| crystal | symmetry | system | functional | result | lab value |
|---|---|---|---|---|---|
| cubic cadmium (Cd) | Fm-3m, #225 | - | r²SCAN | volume 21.8 Å3/atom | Cd (P63/mmc): volume 21.59 Å³/atom (diffraction) |
| trigonal WMoS2Se2 | P3m1, #156 | - | PBE+D3(BJ) | calculated lowest direct bandgap 0.633 eV | WMoS2Se2 (alloy, P63/mmc): optical gap 1.74 eV (nanostructure, UV-Vis absorbance) |
| hexagonal TaNb2CN2 | P-6m2, #187 | - | PBEsol | cell parameter a 2.962 angstrom; lattice constant c 8.559 angstrom; crystallographic density Dx 10.39 g/cc; mean nearest-neighbour (NN) spacing 2.211 angstrom | - |
| nickel (Ni) | - | - | revTPSS | C12 196.8 GPa; C44 160.7 GPa; maximum spin magnetic moment on a single atom 0.673 Bohr magnetons; Poisson's ratio (Hill) 0.296; polycrystalline longitudinal sound velocity 6.483 km/s; aggregate shear-wave velocity VS 3.489 km/s | C12 154.9 GPa (single crystal, 300 K), C44 124.7 GPa (fcc), ordered moment 0.6 μB (for Ni, reduced to saturation at 0 K), Poisson's ratio 0.31 (polycrystal, 295 K), longitudinal speed of sound 5.63 km/s (293 K, isotropic solid), transverse speed of sound 3.13 km/s (polycrystal) |
| Ta2NbN3 | Imm2 | Imm2 order with 50% unlike pairs | PET-OMAD-S (machine-learned potential) | Hill-averaged shear modulus GH 197.8 GPa; E_VRH 489.4 GPa; Poisson's ratio (Hill) 0.237; polycrystalline longitudinal sound velocity 6.666 km/s; aggregate shear-wave velocity VS 3.914 km/s; Debye temperature from elastic constants 587.1 K | - |
| monoclinic Hf2Nb2Mo2C5 | Cm, #8 | (001) plane strained biaxially by -0.8% | PET-MAD-S 1.6 (machine-learned potential) | ΔE vs. the undeformed cell 2.063 meV atom⁻¹; avg. in-plane stress (+ = tension) -3.371 GPa | - |
| monoclinic Ba2LaTaO6 | C2/m, #12 | (001) plane strained biaxially by -1% | PBEsol | ΔE vs. the undeformed cell 1.928 meV atom⁻¹; avg. in-plane stress (+ = tension) -1.796 GPa | - |
| Ag5Cl4Br | I4/mmm | - | GFN1-xTB (tight binding) | electron effective mass m* 0.72 m0 | - |